Computed values

Pt1 S6 Ti1 Zr1, two-dimensional structure, fixed HfZrTiS6 cell
functional: HSE03
computed VBM–CBM gap: 1.7 eV

Co1 O6 P2 [C2/c, monoclinic]
functional: PBEsol
maximum site-projected spin moment: 2.630 Bohr magnetons

NbVO5 [Cm]
functional: PBEsol
remark: without LO-TO splitting
maximum zone-center phonon frequency (no LO-TO splitting): 964 cm-1

L10 CoNi [P4/mmm, tetragonal], at 10 GPa
functional: PBEsol
magnetic moment per atom: 1.2 μ_B/atom
experiment: Co0.5Ni0.5 (alloy, Fm-3m) at ambient pressure: saturation moment per atom 1.14 μB

O6 Sn1 Sr2 Ti1 [P4/mmm, tetragonal]
functional: PBE
unit cell dimension a: 5.687 Å
cell parameter along the c axis: 4.041 Å
calculated density: 5.561 g/cm³
avg. NN distance rNN: 2.155 Å
distance from tin to the closest atom in its first coordination shell: 2.021 Å
d_max from Sn to its first coordination shell: 2.062 Å

Co4 Ga1 Mn2 Pb1 [R-3m, rhombohedral]
functional: MACE-MPA-0 (machine-learned potential)
formation energy per atom: 0.0 eV per atom

wurtzite SiC
functional: LDA
volume per atom: 10 Å³/atom
experiment: volume 10.34 Å³/atom (diffraction)

Bi2 Cs1 Mn2 [I4/mmm, tetragonal]
functional: PBE
remark: not the ground state
calculated density: 6.520 g/cm³
avg. NN distance rNN: 3.065 Å
unit cell dimension a: 4.659 Å
cell parameter along the c axis: 15.51 Å
average of the 4 shortest interatomic distances from the Bi site: 2.832 Å

Al8 Cu2 Pt1 Ru1 [C222, orthorhombic]
functional: PBEsol
electronic density of states near the Fermi level (within about 0.4 eV): 0.430 states/eV per atom

Cd3 Mg3 S5 Se1 [Pmm2, orthorhombic]
functional: SevenNet-0 (machine-learned potential)
Voigt–Reuss–Hill shear modulus: 28.34 GPa
E_VRH: 74.78 GPa
νH: 0.319
longitudinal sound speed in the polycrystalline material: 4.869 km/s
S-wave velocity of the polycrystalline material: 2.509 km/s
elastic-constant Debye temperature TD: 308.3 K

Si1 Sn1 [Cm, monoclinic]
functional: r2SCAN
volume per atom: 27 Å³/atom

Mg1 O4 Zn3 [Cm, monoclinic], -1.5% equibiaxial strain in (100)
functional: PET-OMAD-S (machine-learned potential)
energy relative to the unstrained structure: 3.650 meV per atom
average in-plane stress (σxx + σyy)/2 (tensile > 0): -3.192 GPa

Al1 Bi2 Fe1 O6 [Pmm2, orthorhombic], -1% equibiaxial strain in (001)
functional: rev-vdW-DF2
remark: not the ground state; doubtful
me*: 2.21 m_e

Ag5 In3 O4 [C2/m, monoclinic], at 5 GPa
functional: PBE
unit cell dimension a: 8.672 Å
cell parameter along the b axis: 6.634 Å
cell parameter along the c axis: 6.956 Å
calculated density: 7.870 g/cm³
avg. NN distance rNN: 2.196 Å
average of the 2 shortest interatomic distances from the Ag site: 2.263 Å

Zn2Ni3O5 [R-3m], spins ferromagnetic
functional: PBE
volume per atom: 10 Å³/atom

WMo3O12, sheet
functional: PBE
remark: doubtful
ionization energy: 8.1 eV